Simulation summary

## ordered Rb1.5K0.5O (space group P-4m2, no. 115)
DFT (PBEsol) results
volume: 24.2 Å³ per atom

## PbSeS (space group Pmn2_1, no. 31)
r2SCAN meta-GGA results
volume: 30.0 Å³ per atom

## Ir3CuAl4 (space group P4/mmm, no. 123)
DFT (PBEsol) results
volume: 13.2 Å³ per atom

## LaOF (space group P4/nmm, no. 129)
r2SCAN meta-GGA results
volume: 14.2 Å³ per atom
measured: volume 16.32 Å³/atom (diffraction)

## CaLaPdAu (space group Amm2, no. 38)
MACE-MPA-0 (machine-learned potential) results
volume: 25.9 Å³ per atom

## TaAs2 (space group P-1, no. 2)
HISS results
volume: 17.6 Å³ per atom

## MgCdSTe (space group P3m1)
PBEsol+D3(BJ) results
volume: 27.4 Å³ per atom

## A15 V3Au (space group Pm-3n), +1.2% biaxial strain in the (001) plane
HSE06 hybrid DFT results
volume: 14.3 Å³ per atom
measured: unstrained V3Au (Pm-3m): volume 15.57 Å³/atom (diffraction)

## AgHg2InSe4 (space group I-42m, no. 121), under biaxial strain of -1% in the (001) plane
HSE06 hybrid DFT results
volume: 28.7 Å³ per atom

## ordered ZnS0.25Se0.75 (space group Cm, no. 8), under biaxial strain of -0.5% in the (001) plane
Stillinger-Weber (force field) results
volume: 22.0 Å³ per atom

## Mo3RuCN3 (space group Pm)
optPBE-vdW results
volume: 10.4 Å³ per atom

## BeZn2Te3 (space group Imm2)
GAM results
volume: 28.6 Å³ per atom

## CaSn2Te3 (space group P-3m1, no. 164)
DFT (PBEsol) results
volume: 31.5 Å³ per atom

## Cu3AsS2Se2 (space group C2, no. 5)
DFT-LDA results
volume: 19.4 Å³ per atom

## TiZr2Si2 (space group P4/mbm, no. 127)
r2SCAN meta-GGA results
volume: 17.7 Å³ per atom

## Sc3Ir3Rh3AlGa2 (space group Imm2, no. 44)
BEEF-vdW results
volume: 15.3 Å³ per atom